cubic MgPd2Sn (Fm-3m, no. 225) by PBEsol -> ΔH_f -0.70 eV/atom
tetragonal Mg2NbPd2Au (I4/mmm, no. 139) by r²SCAN -> ΔH_f -0.51 eV/atom
NbRuCuAl (F-43m) by PBEsol -> atomic volume 14.2 Å³ per atom
monoclinic Mg2CdO3 (C2/c, no. 15), on the lattice of Mg2ZnO3 by HSEsol -> calculated E_gap 3.63 eV
rhombohedral LiScPb2O6 (R3, no. 146), +1.6% uniaxial strain along [11-20], other dimensions held by PBEsol (remark: doubtful) -> static dielectric constant ε_0 19.6
cubic YZrPtPd (F-43m, no. 216) by vdW-DF2 -> wavenumber of the lowest-lying optical phonon at the Brillouin zone centre (negative if imaginary) 51.80 cm^-1
Ti2RuSi2 (Immm), +1.6% biaxial strain in the (001) plane by TM -> density of states N(E) averaged over approximately E_F ± 0.2 eV 0.715 states/eV per atom, energy difference ΔE with respect to the unstrained lattice 9.891 meV atom⁻¹, average in-plane stress (tensile positive) 6.840 GPa
tetragonal KMgTlF4 (I4mm, no. 107) by PBEsol -> electron effective mass 0.59 mₑ
ZnP2 (P-3m1), on the lattice of HgP2 by LDA (remark: doubtful: it relaxed to a cell whose proportions differ from the given one's by over 8%; without LO-TO splitting) -> highest Γ-point phonon frequency 508 cm^-1
monoclinic HfZrO4 (P2_1/m, no. 11) by WC -> calculated min. direct gap 4.422 eV
tetragonal WRh5Al4 (P4/mmm, no. 123) by PBEsol -> atomic volume 13.4 Å³ per atom
corundum-type Ti2O3 (R-3c, no. 167) by PBEsol+DMFT -> calculated E_gap 0.00 eV [experimental value: band gap = 0.1 eV]
tetragonal TiZnBi (I4/mmm, no. 139) by HISS+SOC -> calculated E_gap 0.00 eV
GaAl3N4 (P-4m2), +1% biaxial strain in the (100) plane by GW (G0W0@r²SCAN) -> calculated min. direct gap 4.798 eV [experimental value: Al0.75Ga0.25N (alloy, wurtzite, P63mc): band gap = 5.25 eV (film, 300 K, deep-UV photoluminescence)]
orthorhombic BaMgAl2Si (Imm2, no. 44) by HSE06 -> density of states N(E) averaged over approximately E_F ± 0.2 eV 0.203 states/eV per atom
trigonal RbHgInF6 (P312, no. 149) by HISS+SOC -> incompressibility 27 GPa